{"formula": "monoclinic YAl3N4", "sg": "Cm", "case": "at the lattice parameters of InAl3N4", "xc": "r2SCAN", "computed VBM–CBM gap [eV]": 3.34}
{"formula": "monoclinic Pt2Ni2SiGe3", "sg": "Pm", "xc": "RPBE", "computed VBM–CBM gap [eV]": 0.00}
{"formula": "cubic AgZn", "sg": "Pm-3m", "case": "at the lattice parameters of MnZn", "xc": "PBEsol", "computed VBM–CBM gap [eV]": 0.00, "expt.": "unstrained AgZn (phase not stated): band gap = 0 eV (metallic, no gap)"}
{"formula": "monoclinic CdSn5O6", "sg": "Cm", "case": "+1.5% strain along [100], no Poisson relaxation", "xc": "HSE06+D3(BJ)", "computed VBM–CBM gap [eV]": 0.92}
{"formula": "trigonal ordered CdS0.5Se0.5", "sg": "P3m1", "case": "ordered P3m1 structure with 50% unlike-atom pairs", "xc": "HSE06", "computed VBM–CBM gap [eV]": 1.80}
{"formula": "orthorhombic SnSi2O6", "sg": "C222", "xc": "PBE0", "computed VBM–CBM gap [eV]": 5.92}
{"formula": "hexagonal PdCo2RuGe2", "sg": "P-6m2", "case": "under an applied pressure of 20 GPa", "xc": "PBEsol", "computed VBM–CBM gap [eV]": 0.00}
{"formula": "InGaAl2N4", "sg": "Pm", "case": "+1.5% uniaxial strain along [100]", "xc": "GW (G₀W₀@PBEsol)", "computed VBM–CBM gap [eV]": 2.73}
{"formula": "rhombohedral ordered MnSe0.5Te0.5", "sg": "R-3m", "case": "shear strain of +1.2% between the [11-20] and [1-100] directions", "xc": "PBEsol", "computed VBM–CBM gap [eV]": 0.00, "expt.": "MnSe0.5Te0.5 (alloy, P63mc): band gap = 2.7 eV (film, UV-visible optical transmission)"}
{"formula": "cubic perovskite RbCaF3", "xc": "HSEsol", "computed VBM–CBM gap [eV]": 8.55, "expt.": "band gap = 10.9 eV"}
{"formula": "orthorhombic YAl2N3", "sg": "Cmc21", "xc": "HSE06@PBE", "computed VBM–CBM gap [eV]": 3.61}
{"formula": "rhombohedral GeSi5C5Sn", "sg": "R3", "case": "(0001) in-plane biaxial strain of +2%", "xc": "HSE06@PBE", "computed VBM–CBM gap [eV]": 2.18}
{"formula": "InAu7O4", "sg": "C2/m", "case": "+3% biaxial strain in the (100) plane, other dimensions held", "xc": "TPSS", "computed VBM–CBM gap [eV]": 0.57}
{"formula": "Al4PAs3", "sg": "Cm", "xc": "GW (G₀W₀@PBE)", "computed VBM–CBM gap [eV]": 2.38}
{"formula": "NbW3O8", "case": "nanosheet", "xc": "r2SCAN", "computed VBM–CBM gap [eV]": 0.00}
{"formula": "orthorhombic Li2AgAs", "sg": "Cmcm", "case": "at the lattice parameters of Li2AgSb", "xc": "HSE06@PBE", "computed VBM–CBM gap [eV]": 0.93}